DFT results

When ferroelectric orthorhombic HfO2(010) (d_slab = 5.1 Å) is calculated with PBE, the mean NN distance is 2.000 Å, the slab thickness between the outermost nuclei is 4.195 Å and the shortest interatomic distance is 1.955 Å.
We ran HSE06@PBE on GaP (space group R-3m) and found that its theoretical band-gap energy is 1.43 eV. In the lab, GaP (F-43m) shows a band gap of 2.25 eV (p-type).
When a sheet of InBiSe3 (space group R3m) (2 layers thick) is calculated with PBE0@PBE, the theoretical direct band gap is 2.004 eV.
When IrCoSi2 (space group P21) is calculated with r2SCAN, the ΔHf is -0.51 eV per atom.
When the (010) surface of HfZrN2 (space group C2/m) (8.1 Å film) is calculated with revPBE, the D(E) averaged from about 0.2 eV below to about 0.2 eV above EF is 0.559 states/eV per atom.
When Ag (space group Fm-3m) is calculated with PBE, the polarization-averaged intraband plasma energy is 8.987 eV, the direction-averaged ρλ is 8.675 10⁻¹⁶ Ω m² and the D(E) averaged from about 0.4 eV below to about 0.4 eV above EF is 0.311 states/eV per atom. As measured, Ag (Fm-3m) has a plasma energy of 9.1 eV (300 K, infrared Drude fit).
We ran PET-OMat-S+D3(BJ) (machine-learned potential) on Sn2S3Se (space group Pm) and found that its V/N is 23.6 Å^3/atom.
When ZrO2(100) (space group Pca21) (d_slab = 10.4 Å) is calculated with LDA, the mean NN distance is 2.022 Å, the slab thickness between the outermost nuclei is 9.696 Å and the shortest interatomic distance is 2.013 Å.
We ran PBEsol on Al6NiCoRu4(010) (space group Cmmm) (d_slab = 18.5 Å) and found that its work function φ is 4.87 eV.
When marcasite-type CrSb2(010) (d_slab = 13.8 Å) is calculated with PBEsol (remark: not the ground state), the work function φ is 4.59 eV.
When a neutral Y-on-Sc antisite defect (Y_Sc) in Sc2YN3 (space group P-3m1) (24-atom supercell, elemental reference states) is calculated with PBE (remark: doubtful: it includes the strain energy of another functional's geometry), the E_form is 0.98 eV.
When tetragonal PbTiO3 (space group P4mm) is calculated with PBEsol, the V/N is 12.7 Å^3/atom. In experiments on it, the volume is 12.63 Å³/atom (diffraction).
When TaSi3C4 (space group P3m1) is calculated with PBEsol, the bulk modulus B is 216 GPa.
We ran PBEsol on a (001) film of In (≈13 Å thick, In → Ti substitution at the outermost In sites) and found that its net spin moment is 0.42 μ_B/atom.
When CrCsAs2Te7 (space group C2) is calculated with PBE, the crystal density is 4.414 g/cm³, the mean NN distance is 2.774 Å, the length of lattice vector a is 10.59 Å, the unit-cell edge length b is 11.20 Å, the length of lattice vector c is 7.861 Å and the conventional unit cell angle β is 97.58 deg.
When the (001) surface of diamond cubic Si (space group Fd-3m) (6.8 Å film, hydrogen-capped) is calculated with r2SCAN, the conduction band minimum below the vacuum level is 3.55 eV.
We ran PBEsol+D3(BJ) on Na2MgSe2 (space group P-4m2) and found that its V/N is 26.6 Å^3/atom.
When an In-for-Ta substitution (In_Ta) in a sheet of TaS2 (with 8.33% indium) is calculated with PBE, the D(E) averaged from about 0.4 eV below to about 0.4 eV above EF is 0.439 states/eV per atom.
We ran PBE on wurtzite ZnTe(11-20) (d_slab = 4.4 Å) and found that its conduction band minimum below the vacuum level is 2.95 eV. Experimentally, ZnTe (F-43m) has an electron affinity of 3.5 eV (300 K).
When Bi2Fe2Rb(101) (space group I4/mmm) (d_slab = 3.5 Å) is calculated with PBE (remark: doubtful: it includes the strain energy of another functional's geometry), the E_surf is 0.59 J/m2.
We ran PBEsol+D3 on a neutral Zn vacancy (V_Zn) in ZnSiO3 (space group R32) (40-atom supercell) and found that its theoretical largest gap near EF is 3.351 eV and its theoretical energy of the lowest unoccupied state relative to the highest occupied state is 0.000 eV.
We ran PBEsol on PbMg(11-20) (space group R-3m) (d_slab = 3.6 Å) and found that its work function φ is 4.05 eV.
When a (110) film of GaAs (≈10 Å thick, As → Sb substitution at the outermost As sites) is calculated with PBEsol, the conduction band minimum below the vacuum level is 4.17 eV.
When BiSb3Se2Te4 (space group Pm) is calculated with PBE+D3(BJ), the length of lattice vector a is 7.297 Å, the unit-cell edge length b is 4.208 Å, the length of lattice vector c is 10.10 Å, the crystal density is 6.859 g/cm³, the mean NN distance is 2.981 Å and the conventional unit cell angle β is 103.9 deg.
When a (100) slab of rammelsbergite (NiAs2) (space group Pnnm) (d_slab = 7.0 Å) is calculated with LDA, the E_surf is 1.67 J/m2.
We ran PBEsol on W substituting for In in AlInO3 (space group R3c) (1 in 8) and found that its energy of substitution is 2.46 eV.
We ran PBE+D3(BJ) on MoW3Te8 (space group Pm) and found that its ΔHf is -0.12 eV per atom.
When TiSiO4 (space group Cmmm) is calculated with SevenNet-0+D3(BJ) (machine-learned potential), the ΔHf is -2.90 eV per atom.
We ran rev-vdW-DF2 on a sheet of BAs (space group P63/mmc) (4 layers thick) (remark: doubtful) and found that its work function φ is 5.14 eV.
When In4Sc3YO12 (space group R3) is calculated with PBE, the crystal density is 5.628 g/cm³, the mean NN distance is 2.113 Å, the length of lattice vector a is 5.510 Å, the length of lattice vector c is 29.46 Å, the mean nearest-neighbour (NN) distance of scandium for a coordination number of 6 is 2.155 Å and the mean nearest-neighbour (NN) distance of yttrium for a coordination number of 6 is 2.275 Å.
When a neutral Si vacancy (V_Si) (next to 1 Ge and 3 Si) in GeSi3 (space group P3m1) (36-atom supercell at -1.5% equibiaxial strain parallel to (0001), Si-rich growth conditions) is calculated with r2SCAN (remark: doubtful: it includes the strain energy of another functional's geometry), the E_form is 3.74 eV.
When rocksalt RbCl(001) (d_slab = 9.8 Å) is calculated with PBEsol, the valence band maximum below the vacuum level is 6.05 eV.